{"compound": "CrRhSbO6", "space_group": "P42nm", "method": "r2SCAN+U", "bulk modulus [GPa]": 233}
{"compound": "ilmenite-type CuVO3", "space_group": "R-3", "method": "r2SCAN+U", "calculated least direct gap [eV]": 0.76}
{"compound": "tantalum nitride Ta4N", "space_group": "I4_1md", "method": "r²SCAN", "density [g/cm³]": 15.70, "energy above competing phases [meV/atom]": 20, "cohesive energy [eV/atom]": 7.93, "states at Fermi level [per eV per atom]": 0.36}
{"compound": "VSeF2", "space_group": "P1", "method": "r2SCAN+U+rVV10", "density [g/cm³]": 4.26, "energy above competing phases [meV/atom]": 69, "states at Fermi level [per eV per atom]": 0.05}
{"compound": "barium tin molybdenum nitride Ba2SnMo2N4", "space_group": "P1", "method": "r²SCAN", "formation energy [eV per atom]": -0.7}
{"compound": "FeIn2SiSe6", "space_group": "P2_12_12", "method": "r2SCAN+rVV10", "density [g/cm³]": 4.91, "energy above competing phases [meV/atom]": 25, "cohesive energy [eV/atom]": 3.67}
{"compound": "Fe4Ge3O12", "space_group": "P1", "method": "r2SCAN+U", "shear modulus [GPa]": 65, "Young's modulus [GPa]": 171}
{"compound": "stishovite (SiO2)", "system": "(100) surface", "method": "r²SCAN", "surface energy [J/m²]": 1.3, "measured": "SiO2 (amorphous, fused silica): mean surface energy 0.3 J/m² (approximate, solid-vapour)"}
{"compound": "iron titanium oxide Fe2TiO5", "space_group": "C2", "method": "r2SCAN+U", "calculated least direct gap [eV]": 2.50, "measured": "Fe2TiO5 (alloy, Cmcm): smallest direct gap 2.16 eV (diffuse reflectance)"}
{"compound": "tin rhenium chloride SnReCl6", "space_group": "P-3", "method": "r2SCAN+rVV10", "calculated band gap [eV]": 1.5}
{"compound": "SnGeSe2", "space_group": "Pmc21", "method": "r2SCAN+rVV10", "volume [Å³ per atom]": 25}
{"compound": "strontium zirconium selenide Sr2ZrSe4", "space_group": "Pbcn", "method": "r²SCAN", "magnetic moment [μB per atom]": 0.0}
{"compound": "GeV3OS4", "space_group": "P-1", "method": "r2SCAN+rVV10", "largest atomic moment [μB]": 1.83, "magnetisation [T]": 0.00, "size of the spin polarisation at Fermi level [%]": 0.00, "lead of parallel spins over the best other order [meV per magnetic atom]": -69}
{"compound": "LiBaBiIrO6", "space_group": "Cm", "method": "HSE", "remark": "the magnetic order is undecided", "magnetic moment [μB per atom]": 0.0}
{"compound": "Ag2BiIO6", "space_group": "C2/m", "method": "AFQMC on cohesion (against r2SCAN+rVV10)", "correction by AFQMC to the cohesive energy [eV per atom]": -0.18}
{"compound": "sodium magnesium tungsten oxide Na4MgWO6", "space_group": "C2/c", "method": "r2SCAN+rVV10", "formation energy [eV per atom]": -2.3}